Computed values

## ScLiBa2O4 (P4/mmm), +0.5% biaxial strain in the (001) plane
PBEsol results
average electron effective mass: 0.51 m0

## NbBiY2O7 (Imma)
PBE results
average electron effective mass: 0.76 m0

## ScSbSTe2 (R3m)
WC results
average electron effective mass: 0.88 m0

## BiInSb4Se6Te3, ultrathin sheet, +1.2% biaxial strain in its plane
PBEsol results
average electron effective mass: 0.27 m0

## SnGeSiN4 (Cm), +0.5% biaxial strain in the (001) plane
PBEsol results
average electron effective mass: 0.27 m0

## GaIn3Se3S, ultrathin sheet
LDA results
average electron effective mass: 0.18 m0

## Y4AsO4Cl (P2/m)
PBE results
average electron effective mass: 0.70 m0

## Bi2O2Se (bismuth oxyselenide) (I4/mmm), at 3 GPa
LDA results
average electron effective mass: 0.16 m0
observed: Bi2O2Se (tetragonal anti-ThCr2Si2 type, I4/mmm) at ambient pressure: electron mass = 0.17 m_e (single crystal, in the basal plane, Shubnikov-de Haas)

## hexagonal diamond silicon (P6_3/mmc), +2.4% uniaxial strain along [0001], other dimensions held
PBEsol results
average electron effective mass: 0.27 m0
observed: unstrained Si (phase not stated): electron mass = 0.19 m_e (light electrons (smaller of two masses))

## Al2B3N5 (R3m), +3% uniaxial strain along [0001]
PBEsol results
average electron effective mass: 0.46 m0

## delafossite AgInO2 (R-3m)
PBE results
average electron effective mass: 0.30 m0

## chalcopyrite zinc silicon arsenide (I-42d), -2% biaxial strain in the (100) plane
PBEsol results
average electron effective mass: 0.34 m0

## Sb2AlGaN4 (Pm)
PBE results
average electron effective mass: 0.85 m0

## Al5GaP3As3 (P3m1), -1% biaxial strain in the (0001) plane
PBEsol+D3(BJ) results
average electron effective mass: 0.32 m0

## HfGeSi2O8 (Pmmm), at 10 GPa
PBEsol results
average electron effective mass: 0.49 m0

## Hf3S4Se2, ultrathin sheet, +1.5% biaxial strain in its plane
GLLB-SC results
remark: doubtful
average electron effective mass: 0.48 m0